[LDA] germanium(IV) bromide in I-42m, tetragonal, at p = 6 GPa: hole mass (harmonic mean over directions) = 0.964 m_e
[r2SCAN] Al2B4As3PSb2 in Cm, monoclinic: hole mass (harmonic mean over directions) = 0.251 m_e
[HSE06] Rb2TaNbO6 in Imm2, orthorhombic (remark: doubtful): hole mass (harmonic mean over directions) = 1.602 m_e
[SG4] orthorhombic tin monoselenide in Pnma, orthorhombic, applied [100]–[001] shear of +6.75%: hole mass (harmonic mean over directions) = 0.274 m_e [experiment: unstrained SnSe (orthorhombic Pnma (layered, black-phosphorus-like)): hole mass 0.2 m_e (Shubnikov-de Haas oscillations)]
[LDA] C6N6O3 in P21, monoclinic (remark: doubtful): hole mass (harmonic mean over directions) = 5.309 m_e
[r2SCAN] Li2SrGeS3Se in Cm, monoclinic: hole mass (harmonic mean over directions) = 0.809 m_e
[r2SCAN+D3(BJ)] carbon dioxide in Pbcn, orthorhombic (remark: doubtful): hole mass (harmonic mean over directions) = 3.274 m_e
[HLE17] BiTlF6 in Fm-3m, cubic, under uniaxial strain of -2.4% in the [001] direction: hole mass (harmonic mean over directions) = 0.869 m_e